First-principles data

Within r2SCAN meta-GGA, Cs2LuAlO4 (cesium lutetium aluminum oxide) in Pca21, no. 29 is found to have an E_form of -2.80 eV atom⁻¹.
lead difluoride in P-62m, no. 189 was studied in r²SCANh, where its E_form equals -2.54 eV atom⁻¹. When PbF2 (orthorhombic, Pnma) is measured, the formation enthalpy is -677 kJ/mol, or -2.34 eV/atom.
Within HSEsol, TiRb2TeSe2 in Cmcm, no. 63 is found to have a calculated min. direct gap of 1.47 eV and a mass per unit volume of 4.25 g/cc.
B19 nickel titanium in Pmma, no. 51 was studied in r2SCAN meta-GGA, where its mean atomic volume equals 13.4 Å3/atom. In the lab, TiNi (P21/m) shows a volume of 13.68 Å³/atom (diffraction).
Within HSE06 hybrid DFT, BaSc2OF6 in Amm2 is found to have a calculated min. direct gap of 6.87 eV.
lead carbonate in R3m, no. 160 was studied in r²SCAN+rVV10 (remark: without LO-TO splitting), where its highest optical phonon frequency at Γ equals 1378 cm^-1. When PbCO3 (Pnma) is measured, the highest zone-centre phonon is 1477 cm⁻¹ (298 K, Raman spectroscopy).
MgMo6Se8 in R-3 was studied in r2SCAN meta-GGA, where its mean atomic volume equals 20.6 Å3/atom.
Within r2SCAN meta-GGA, LuSbO4 in I41/a, no. 88 is found to have a mean atomic volume of 12.1 Å3/atom.
Within r2SCAN meta-GGA, intermetallic Zr2CuHg in Fm-3m, no. 225 is found to have an incompressibility of 119 GPa.
Within a fit to the RPA's screening (on r²SCAN's bands), K2TlCl3 (potassium thallium chloride) in Cmmm, no. 65 is found to have a range-separation parameter of the model dielectric function of 1.27 Å⁻¹.
Within r2SCAN meta-GGA, CaOsSb in Pnma is found to have a mass per unit volume of 9.07 g/cc, an E_hull (compound itself excluded from the hull) of 444 meV/atom, an E_coh of 4.54 eV atom⁻¹ and a total density of states (TDOS) at EF of 0.71 per eV per atom.
RbCoF4 (rubidium cobalt fluoride) in P21/c, no. 14 was studied in r²SCAN+U fit to orders, where its magnon bandwidth from energy mapping equals 42 meV, its Curie–Weiss temperature ΘCW from exchange parameters fitted to magnetic orderings equals -324 K, its spin-wave velocity (total-energy mapping) equals 16.9 km/s and its mean-field T_N from exchange constants fitted to magnetic orderings equals 321 K.
cerium tribromide in P63/m, no. 176 was studied in HSE06 hybrid DFT, where its calculated min. direct gap equals 4.36 eV.
Within r²SCAN+U, CdMnVO4 (cadmium manganese vanadium oxide) in Imma, no. 74 is found to have a calculated min. direct gap of 0.36 eV.
palladium(II) sulfate in C2/c, no. 15 was studied in r²SCAN+U, where its mean atomic volume equals 14.2 Å3/atom.
Within HSE06 hybrid DFT, rubidium cadmium bromide in Pnma, no. 62 is found to have a calculated min. direct gap of 4.21 eV.